Simulation summary

UNiP2 [P4/nmm] by PBEsol+SOC => density of states within about 0.2 eV of the Fermi level 1.362 states/eV per atom, largest spin moment on one atom 0.924 μB, largest orbital moment on one atom, in size 1.212 μB
ScHfIrCo [F-43m], -1% biaxial strain in the (110) plane by LDA => magnetic moment 0.06 μB per atom
Zr2VS2Se4 [P3m1] by rev-vdW-DF2 (remark: doubtful: it includes the strain energy of another functional's geometry) => formation energy -1.22 eV per atom
BaNb7O9 [P4/mmm] by r2SCAN => lattice constant a 4.201 Å, lattice constant c 12.44 Å, density 7.043 g/cm³, mean distance to the nearest neighbour 2.141 Å; vs observed: a = 4.195, c = 12.426 Å (diffraction)
CaPd4In2Sn [R-3m] by HSE06 => volume 18.5 Å³ per atom
Mn5Rh [P4/mmm] by PBEsol => density of states within about 0.2 eV of the Fermi level 1.329 states/eV per atom, spin polarisation near the Fermi level 74.79 %, shear modulus (Hill average) 74.69 GPa, Young's modulus (Hill average) 198.2 GPa, elastic constant C11 230.9 GPa, elastic constant C12 183.0 GPa
kesterite-type ZnCu2GeSe4 by r2SCAN => volume 21.8 Å³ per atom; vs observed: ZnCu2GeSe4 (I-42m): volume 21.73 Å³/atom (diffraction)
ε-Fe2N-type ditungsten carbide, +1.6% uniaxial strain along [0001], other dimensions held by PBEsol => density of states within about 0.2 eV of the Fermi level 0.594 states/eV per atom, energy relative to the unstrained cell 5.142 meV/atom, uniaxial stress, positive in tension 8.319 GPa